Computed values

| Formula | Space group | System | Method | Remark | Result | experiment |
|---|---|---|---|---|---|---|
| ordered SrZr₀.₅Ti₀.₅O₃ | Amm2, no. 38 | - | PBEsol | - | volume per atom 13 Å³/atom | - |
| inverse perovskite Ti₃AlN | - | (001) biaxial strain, ε∥ = +1.5%, ε⊥ = 0 | PBE | - | calculated energy band gap 0.0 eV | - |
| ordered In₀.₅Ga₀.₅N | F-43m, no. 216 | - | PET-MAD-S 1.6 (machine-learned potential) | - | ΔE relative to the R3m configuration -0.473 meV per atom | - |
| Nb₆CN₅ | P2/m, no. 10 | - | PET-OMat-S (machine-learned potential) | - | VRH shear modulus G 102.7 GPa; polycrystalline Young's modulus (Hill) 274.4 GPa | - |
| Ga₇P₆As | Imm2, no. 44 | uniaxially strained by +2% along [100] | LDA | doubtful | effective mass of electrons 0.08 m0 | - |
| PdTaVS₆ | - | two-dimensional crystal | r2SCAN | - | D(E) averaged from about 0.2 eV below to about 0.2 eV above EF 0.382 states/eV per atom; spin polarisation in the vicinity of the Fermi level 99.11 %; largest single-site spin moment (m_max) 1.575 Bohr magnetons | - |
| PbCo₃Mn₄O₁₂ | R-3, no. 148 | - | PBE+U | - | largest single-site spin moment (m_max) 3.950 Bohr magnetons | - |
| Ba₂SnPbO₆ | Fm-3m, no. 225 | biaxially strained by +2% in the (001) plane | PBE+D3(BJ) | - | calculated energy band gap 0.0 eV | - |
| Sn₂ZrS₅Se | P3m1, no. 156 | - | rev-vdW-DF2 | - | effective mass of electrons 0.57 m0 | - |
| VSiCSn | P3m1 | - | rev-vdW-DF2 | - | magnetic moment per atom 0.8 Bohr magnetons per atom | - |
| Bi₂Se₃ | - | two-dimensional crystal | vdW-DF | - | E_vac − E_VBM 6.2 eV | - |
| HfRuSi₂ | Pmma, no. 51 | - | PBE | - | crystal density 8.896 g/cc; mean nearest-neighbor separation 2.533 Å; lattice constant a 7.611 Å; length of lattice vector b 3.008 Å; c 5.474 Å; average nearest-neighbor distance at the 6-coordinate Ru site 2.508 Å | - |
| WGeSi | Ibam | -1.2% uniaxial strain along [010] | PBEsol | - | volume per atom 14 Å³/atom | - |
| CoFe | P-6m2 | - | MACE-MPA-0 (machine-learned potential) | - | volume per atom 12 Å³/atom | CoFe (Pm-3m): volume = 11.66 Å³/atom (diffraction) |
| Hf₃Co₄Ni₂Si₆ | Fmmm, no. 69 | - | PBE | - | D(E) averaged from about 0.4 eV below to about 0.4 eV above EF 0.571 states/eV per atom | - |
| PtAg₃ | Pm-3m, no. 221 | - | PBEsol | - | Poisson's ratio (Voigt–Reuss–Hill average) 0.370; polycrystalline longitudinal elastic wave velocity vl 3.970 km/s; transverse elastic wave velocity in the polycrystal 1.801 km/s; Debye temperature from elastic wave velocities 239.3 K | - |
| MnFe2 | C2/m | -2.4% biaxial strain in the (010) plane, other dimensions held | MACE-MPA-0 (machine-learned potential) | - | strain energy Es 15.22 meV per atom; mean biaxial stress (tension positive) -11.23 GPa | - |
| CoPtNiAl | Pmmm, no. 47 | - | PBEsol | - | ΔEf -0.5 eV atom⁻¹ | - |
| Mg2ZnO3 | P-3m1 | -1% biaxial strain in the (11-20) plane | optB88-vdW | - | volume per atom 10 Å³/atom | - |
| Ge3N4 | I-43d | - | HSE06 | - | calculated Eg (direct) 3.000 eV | - |
| Zr2N2O | I4/mmm | - | r2SCAN | - | calculated Eg (direct) 2.382 eV | - |
| stannite-type Cu₂HgSnSe₄ | - | - | LDA | - | volume per atom 24 Å³/atom | volume = 24.25 Å³/atom (diffraction) |
| Bi₃AsO₇ | P-1, no. 2 | - | PBE | - | effective mass of electrons 0.95 m0 | - |
| AuPdIn | P6₃/mmc, no. 194 | - | SevenNet-0 (machine-learned potential) | - | elastic stiffness c11 116.5 GPa; elastic stiffness c12 123.8 GPa; elastic stiffness c13 88.90 GPa; elastic stiffness c33 173.6 GPa; elastic stiffness c44 0.11 GPa | - |